Compound	Space group	Case	Functional	Remark	Result	experiment
Li2B4O7	#110	-	vdW-DF3-opt2, Reuss's bound, as under hydrostatic pressure	-	bulk modulus 38 GPa	-
Cs3Sb2Br9	#164	geometry: r2SCAN-rVV10	DD-r2SCANH with spin-orbit coupling	-	theoretical least direct gap 2.96 eV	band gap 2.36 eV (trigonal)
Na3MoO4Cl	P4/nmm	on the r2SCAN structure	G0W0@r2SCAN	-	theoretical least direct gap 7.59 eV	-
Ga4SnS7	#7	-	MS2	-	theoretical least direct gap 2.91 eV	band gap 3.1 eV
Li3Al2	#166	-	r²SCAN	-	energy of formation -0.2 eV/atom	-
B1 ZrC	-	-	revPBE	-	volume 13 Å³/atom	volume 12.98 Å³/atom (298 K, diffraction)
ferroelectric NaNO2	-	-	r2SCAN+D4	without LO-TO splitting	top optical phonon 1369 cm-1	highest zone-centre phonon 1327 cm⁻¹ (powder, Raman)
AlB2-type ScB2	-	-	PBE+D3	-	volume 10 Å³/atom	volume 10.08 Å³/atom (diffraction)
Mn2ZnAs2	#164	-	PBE+D3	-	volume 15 Å³/atom	volume 19.13 Å³/atom (diffraction)
macedonite (PbTiO3)	-	based on the r2SCAN crystal structure	HISS	-	theoretical band gap 3.6 eV	-
SnGeS3	P21/c	-	r²SCAN	-	lattice constant a 7.536 Å; lattice constant b 10.723 Å; lattice constant c 6.853 Å; cell angle β 105.94 degrees	b = 10.22, c = 6.873 Å (on the paper's own axes)
α-FeP4	-	based on the r2SCAN crystal structure	G0W0@r2SCAN	-	theoretical band gap 1.3 eV	band gap 0.32 eV (monoclinic, 300 K, thermal gap, twice the resistivity activation energy, resistivity vs temperature)
CoTiO3	#148	geometry: r2SCAN+U	r2SCAN+U with independent particles and r2SCAN+U's gap, at 589 nm	-	refractive index 2.54; birefringence 0.177	-
WOCl4	#79	-	LDA	the highest of several in any direction	LO phonon at Γ 882 cm⁻¹	-
alpha-MnS	-	-	PBE+U	-	theoretical band gap 2.2 eV	-
pyrite FeS2	Pa-3	-	r²SCAN	-	longitudinal speed of sound 8.22 km/s; Debye temperature 737 K	longitudinal speed of sound 7910 m/s (pyrite), Debye temperature 645 K (calorimetric, from T^3 region of heat capacity)